ordered AlAs₀.₅Sb₀.₅ in P4̄m2 by PET-MAD-S 1.6 (machine-learned potential) (remark: without LO-TO splitting) => top zone-centre optical mode 358 cm^-1
tetragonal PbTiO₃ in P4mm, +1.6% strain applied along the [110] axis by AM05 (remark: doubtful: it relaxed to a cell whose proportions differ from the given one's by over 8%) => energy relative to the unstrained structure 1.545 meV/atom, stress along the uniaxial loading direction (positive for tension) 2.237 GPa
LuTa3O9 in P21/m, -1.5% biaxial strain in the (100) plane by DFT-r2SCAN => mean atomic volume 12.0 A^3/atom
VSiC₂ in P3m1 by PW91 (remark: doubtful: it includes the strain energy of another functional's geometry) => heat of formation 0.00 eV per atom
zinc-blende Sn₀.₅Ge₀.₅ by DFT-r2SCAN => G_VRH 36.21 GPa, modulus of elasticity (Hill average) 88.99 GPa, elastic stiffness c11 89.07 GPa, elastic stiffness c12 37.49 GPa, elastic stiffness c44 45.46 GPa
In₇PAs₃Sb₃ in Imm2 by DFT-PBE => heat of formation -0.16 eV per atom
Sr2CuAsO6 in Fm-3m, on the lattice of Sr2CuSbO6 by SCAN => DOS near EF (about ±0.2 eV) 0.648 states/eV per atom
ordered Hf₀.₇₅Zr₀.₂₅O₂ in Pmm2, -1% strain applied along the [001] axis by DFT (LDA) => distance from zirconium to the furthest atom in its first coordination sphere 2.314 Å, mean transverse strain ε_trans 0.123 %
ZnCo in Pm3̄m by DFT-PBEsol => mean atomic volume 11.4 A^3/atom
ordered Ga₀.₅In₀.₅N in R3̄m by DFT-PBEsol (remark: doubtful) => static dielectric constant κ 49.3
FeTe in Cmme by rev-vdW-DF2 => DOS near EF (about ±0.4 eV) 0.830 states/eV per atom, largest single-site spin moment (m_max) 1.785 μB; vs experiment: FeTe (P4/nmm): ordered moment 2.3 μB (for Fe, approximate)
W3MoS8 in P-6m2, +0.75% shear strain between [1-100] and [0001] by PBE+D3(BJ) => hole conductivity effective mass (directional harmonic mean) 0.674 m0, energy relative to the unstrained structure 0.071 meV/atom, stress in shear 0.165 GPa
SiO₂ in I4₁/amd, (100) in-plane biaxial strain of +4.5% by HSE06@PBE => theoretical band gap 7.22 eV; vs experiment: unstrained SiO2 (amorphous, fused silica): band gap 9.0 eV (298 K)
rutile GeO2 in P42/mnm, -1.2% uniaxial strain along [001] by rigid-ion Morse (force field) (remark: without LO-TO splitting) => top zone-centre optical mode 978 cm^-1; vs experiment: unstrained GeO2 (rutile, P42/mnm): highest zone-centre phonon 870 cm⁻¹ (single crystal, nonpolarized backscattering Raman)
PtPdSi2 in Pmn21 by revPBE => DOS near EF (about ±0.2 eV) 0.251 states/eV per atom
delta′-Ti2N in I41/amd, -1.5% biaxial strain in the (001) plane by DFT-PBEsol => strain perpendicular to the (001) plane 0.872 %
Sr₃ZrSn₂O₉ in Cmmm, (010) in-plane biaxial strain of -2% by DFT-PBEsol => distance from strontium to the furthest atom in its first coordination sphere 2.982 Å, strain perpendicular to the (010) plane 1.465 %
ZrSnN2Cl2, sheet, -2% biaxial strain in its plane by DFT-PBEsol => mean distance to the closest neighbouring atom 2.279 Å, height difference Δz between the highest and lowest atoms 6.544 Å, min. N–1NN distance 2.057 Å, distance from nitrogen to the furthest atom in its first coordination sphere 2.365 Å
Ge₂C₃ in R3m by rev-vdW-DF2 => DOS near EF (about ±0.2 eV) 0.127 states/eV per atom
K₂MnS₂ in Ibam, -0.8% strain applied along the [100] axis by DFT-PBEsol => magnetic moment per atom 1.00 μB/atom
Pb3HfTi2O9 in P4mm by DFT-HSE06 => theoretical lowest direct bandgap 3.870 eV
ordered Ba₀.₇₅Sr₀.₂₅O in Pm3̄m, under +1.5% shear between [110] and [001] by RPBE => theoretical band gap 2.47 eV
InF₃ in Pm3̄m by DFT-r2SCAN => heat of formation -2.79 eV per atom; vs experiment: InF3 (R-3c): formation enthalpy -1189.9 kJ/mol (298 K)
MoSSe, isolated sheet by LAK (remark: doubtful) => conduction band minimum below the vacuum level 4.73 eV
Ga₂Al₂SnO₈ in C2/m, +1% strain applied along the [001] axis by mBJ => theoretical band gap 4.40 eV
CdCo2O3 in P3m1 by DFT-PBE (remark: not the ground state) => magnetic moment per atom 0.99 μB/atom
PtWSe4 in P2/m by r²SCAN+rVV10 => DOS near EF (about ±0.2 eV) 0.496 states/eV per atom
LiSb₃O₈ in P2₁/c by r²SCANh => theoretical band gap 2.59 eV
Ti4C3N in Pm-3m, +3% uniaxial strain along [001] by PET-MAD-S 1.6 (machine-learned potential) => lowest zone-center optical phonon frequency (negative if imaginary) 220.9 cm^-1
GeSe, isolated sheet, +1.5% uniaxial strain along the shortest lattice vector by HSE06@PBE => conduction band minimum below the vacuum level 3.26 eV
In2Ga2Se3Te in Cm, +2% biaxial strain in the (100) plane by DFT-PBE => theoretical lowest direct bandgap 0.214 eV
PbMgSeTe in R3m, on the lattice of PbCdSeTe by DFT-PBEsol (remark: without LO-TO splitting) => top zone-centre optical mode 192 cm^-1